{"formula": "Hg5 S1 Se1 Te3", "sg": "R3m", "xc": "Stillinger-Weber (force field)", "remark": "without LO-TO splitting", "highest zone-center phonon frequency [cm⁻¹]": 319}
{"formula": "Ga1 Li1 Ti1 Zn1", "sg": "Pmmm", "xc": "HSEsol", "remark": "without LO-TO splitting", "highest zone-center phonon frequency [cm⁻¹]": 406}
{"formula": "Ca1 In2 Te4", "sg": "Cccm", "xc": "PET-OMAD-S (machine-learned potential)", "remark": "without LO-TO splitting", "highest zone-center phonon frequency [cm⁻¹]": 193}
{"formula": "cubic BAs", "sg": "F-43m", "experiment": "highest zone-centre phonon 698 cm⁻¹ (zinc blende, single crystal, 294 K, Raman spectroscopy)", "xc": "r²SCAN", "remark": "without LO-TO splitting", "highest zone-center phonon frequency [cm⁻¹]": 697}
{"formula": "Pd4 Sn1", "sg": "Cmmm", "xc": "HSE06", "remark": "without LO-TO splitting", "highest zone-center phonon frequency [cm⁻¹]": 214}
{"formula": "O1 S1 Sb1", "sg": "I4/mmm", "case": "-1% uniaxial strain along [110]", "xc": "AM05", "remark": "without LO-TO splitting", "highest zone-center phonon frequency [cm⁻¹]": 504}
{"formula": "Ru3 W5", "sg": "Pm", "xc": "PBEsol", "remark": "without LO-TO splitting", "highest zone-center phonon frequency [cm⁻¹]": 261}
{"formula": "HgF2 (mercuric fluoride)", "sg": "Pnma", "xc": "PBEsol", "remark": "without LO-TO splitting", "highest zone-center phonon frequency [cm⁻¹]": 367}
{"formula": "Cr1 Cu5", "sg": "Cmmm", "xc": "r²SCAN", "remark": "not the ground state; without LO-TO splitting", "highest zone-center phonon frequency [cm⁻¹]": 265}
{"formula": "Ti4InAlC2", "sg": "P-6m2", "xc": "PET-MAD-S 1.6 (machine-learned potential)", "remark": "without LO-TO splitting", "highest zone-center phonon frequency [cm⁻¹]": 621}
{"formula": "Al1 In3 N3 Sb1", "sg": "P3m1", "case": "on the lattice of In3AlN3As", "xc": "PBEsol", "remark": "without LO-TO splitting", "highest zone-center phonon frequency [cm⁻¹]": 742}
{"formula": "Mg1 N4 Si1 Y2", "sg": "I-42m", "xc": "r2SCAN+D3(BJ)-ATM", "remark": "without LO-TO splitting", "highest zone-center phonon frequency [cm⁻¹]": 754}
{"formula": "Lu2PtO2", "sg": "I4/mmm", "xc": "PBEsol", "remark": "without LO-TO splitting", "highest zone-center phonon frequency [cm⁻¹]": 603}
{"formula": "Sc3As2S", "sg": "P-3m1", "xc": "r²SCAN", "remark": "without LO-TO splitting", "highest zone-center phonon frequency [cm⁻¹]": 295}
{"formula": "LuTaS4", "sg": "C2/c", "case": "+1.5% uniaxial strain along [001]", "xc": "HSE06", "remark": "without LO-TO splitting", "highest zone-center phonon frequency [cm⁻¹]": 441}
{"formula": "La2 Na1 Rb1 Te4", "sg": "P2/m", "xc": "HSE06", "remark": "without LO-TO splitting", "highest zone-center phonon frequency [cm⁻¹]": 151}